Ga4PAs3 (Amm2) / PBE / lattice constant a 4.021 Å / lattice constant b 8.043 Å / lattice constant c 11.37 Å / density 4.830 g/cm³ / mean distance to the nearest neighbour 2.439 Å / shortest distance from P to its first shell of neighbours 2.411 Å
GaAl₄P₅ (No. 44) / MACE-MPA-0 (machine-learned potential) / shear modulus (Hill average) 43.60 GPa / Young's modulus (Hill average) 113.0 GPa / Poisson's ratio (Hill average) 0.296 / Vickers hardness (empirical estimate) 6.584 GPa / longitudinal speed of sound in a polycrystal 7.521 km/s / transverse speed of sound in a polycrystal 4.047 km/s
CoNi3Si8 (Cmmm) / MS2 / density of states within about 0.4 eV of the Fermi level 0.174 states/eV per atom
WHfO₄ (No. 13) / PBEsol / energy of formation -2.70 eV/atom
InS (No. 194), cell parameters taken from InSe / PBE+D3(BJ) / computed smallest direct gap 0.468 eV; vs experiment: unstrained InS (Pnnm): smallest direct gap = 2.45 eV (single crystal, 290 K, electroreflectance)
PbSi₂N₄ (No. 9) / PBEsol (remark: doubtful: it includes the strain energy of another functional's geometry) / energy of formation -0.27 eV/atom
Ta₂HfSi₆ (No. 21) / MACE-MPA-0 (machine-learned potential) / lowest optical phonon at the zone centre (negative if imaginary) 109.2 cm⁻¹
Sr₂CdAlBi₄ (No. 119), under biaxial strain of -4.5% in the (001) plane, other dimensions fixed / PBE / computed band gap 0.00 eV
MoAg (P21/m) / r²SCAN (remark: doubtful) / mean Fermi velocity 4.942 10⁵ m/s
Sn₅SeTe₄ (No. 12) / PBE / density 6.173 g/cm³ / mean distance to the nearest neighbour 3.126 Å / lattice constant a 14.86 Å / lattice constant b 4.483 Å / lattice constant c 10.97 Å / β of the conventional cell 119.5 °
SnPtCo₂O₄ (No. 12), biaxial ε_∥ = +0.8%, (001) plane / PBEsol / lattice constant a 12.56 Å / lattice constant b 2.922 Å / lattice constant c 4.793 Å / density 9.445 g/cm³ / mean distance to the nearest neighbour 1.949 Å / shortest distance from Co to its first shell of neighbours 1.873 Å
Mg₄Cd₄S₅Se₃ (No. 160) / PBE / computed smallest direct gap 1.092 eV